Q: What does DFT-r2SCAN give for a freestanding sheet of PtVSe2Te2 (at the lattice parameters of TaPtSe2Te2)?
A: The net magnetization is 0.19 μB per atom.

Q: What does DFT-PBEsol give for AuAgK2Rb2As2 in Pm (remark: doubtful)?
A: The direction-averaged hole mass mh (harmonic mean) is 3.105 mₑ.

Q: What does DFT-r2SCAN give for TiNbSn2As2 in P4mm (+3% biaxial strain in the (001) plane)?
A: The εzz (z normal to the (001) plane) is -1.446 %.

Task: estimate the DFT-r2SCAN result for PdTeSe in Pmn21.
Answer: theoretical band gap 0.00 eV

Q: What does rev-vdW-DF2 give for Pb2Bi2S5 in P3m1 (P3m1 order with 21% unlike pairs)?
A: The configurational energy relative to the ordered P-3m1 structure containing 29% unlike pairs is 64.44 meV atom⁻¹.

Task: estimate the AM05 result for indium monobismuthide in P4/nmm (under biaxial strain of +2.4% in the (110) plane) (remark: doubtful: the k-mesh, or the interpolation on it, may be too coarse).
Answer: mean density of states in a window of roughly ±0.2 eV centred on EF 0.262 states/eV per atom and average Fermi velocity 5.505 10⁵ m/s

Q: What does HSEsol give for dichromium boride in Fddd (under biaxial strain of +1.2% in the (001) plane)?
A: The theoretical band gap is 0.00 eV.
As measured, unstrained Cr2B (Fddd) has a band gap of 0 eV (a metal, no gap).

Q: What does rVV10 give for C6H14O5 in C2 (under 6 GPa)?
A: The cell volume per atom is 6.4 Å^3/atom.
In experiments on C6H14O5 (C2) at ambient pressure, the volume is 7.92 Å³/atom (296 K, diffraction).

Task: estimate the DFT-PBEsol result for Ni8MoV in Pmmm.
Answer: mean density of states in a window of roughly ±0.2 eV centred on EF 1.456 states/eV per atom

Q: What does r2SCAN-L give for Mo3Ta4 in I4/mmm (uniaxially strained by -2% along [100])?
A: The cell volume per atom is 16.9 Å^3/atom.

Task: estimate the LAK result for Ir6TaNb in P-6m2.
Answer: E_form -0.72 eV atom⁻¹

Q: What does DFT-HSE06 give for D022 titanium trialuminide?
A: The mean density of states in a window of roughly ±0.2 eV centred on EF is 0.316 states/eV per atom, the average Fermi velocity is 6.576 10⁵ m/s, the G_VRH is 95.78 GPa, the Young's modulus E in the Hill approximation is 224.7 GPa, the second-order elastic constant C11 is 211.2 GPa and the second-order elastic constant C12 is 93.47 GPa.
Experiment gives it a shear modulus of 93 GPa (tI8, polycrystal, average of single-crystal constants), a Young's modulus of 215.7 GPa (D0_22), a C11 of 217.7 GPa (tetragonal, single crystal) and a C12 of 57.7 GPa (tetragonal, single crystal).

Q: What does MACE-MPA-0 (machine-learned potential) give for sinoite (disilicon dinitride oxide) ([100], [001] shear strain component = +2.4%)?
A: The total energy per atom referenced to zero strain is 1.342 meV atom⁻¹ and the shear component of the stress tensor is 1.467 GPa.

Q: What does rVV10 give for CS2 in P42/mnm?
A: The me* is 1.03 mₑ.

Q: What does DFT-r2SCAN give for Zr4C2AsSe in P-6m2?
A: The cell volume per atom is 16.5 Å^3/atom.

Task: estimate the DFT (LDA) result for TiHfS2Se2 in P-3m1.
Answer: mean density of states in a window of roughly ±0.2 eV centred on EF 0.243 states/eV per atom

Q: What does SevenNet-l3i5 (machine-learned potential) give for Hf2ZrGeO8 in C2/m?
A: The cell volume per atom is 12.1 Å^3/atom.

Q: What does DFT-PBEsol give for Fe7Mn in I4/mmm?
A: The cell volume per atom is 10.8 Å^3/atom.

Q: What does DFT-r2SCAN give for Ni6CoW in P4/mmm?
A: The mean density of states in a window of roughly ±0.2 eV centred on EF is 0.573 states/eV per atom, the DOS spin polarization near EF is -44.62 % and the largest atomic spin magnetic moment is 2.075 Bohr magnetons.

Q: What does optB86b-vdW give for In2PdNi in Pmmm (Pmmm ordered phase)?
A: The mean density of states in a window of roughly ±0.4 eV centred on EF is 0.427 states/eV per atom.

Q: What does DFT-PBEsol give for TaCoNiGa in F-43m?
A: The mean density of states in a window of roughly ±0.4 eV centred on EF is 0.879 states/eV per atom.

Q: What does DFT-PBEsol give for AgInSn in P4mm (at 4 GPa)?
A: The mean density of states in a window of roughly ±0.2 eV centred on EF is 0.381 states/eV per atom.

Q: What does DFT-PBEsol give for Ti3NbCoAl5 in P4mm?
A: The E_form is -0.43 eV atom⁻¹.

Task: estimate the DFT-PBEsol result for YSi2 in P6/mmm (+3.38% shear strain between [1-100] and [11-20]).
Answer: mean density of states in a window of roughly ±0.2 eV centred on EF 0.576 states/eV per atom and average Fermi velocity 6.762 10⁵ m/s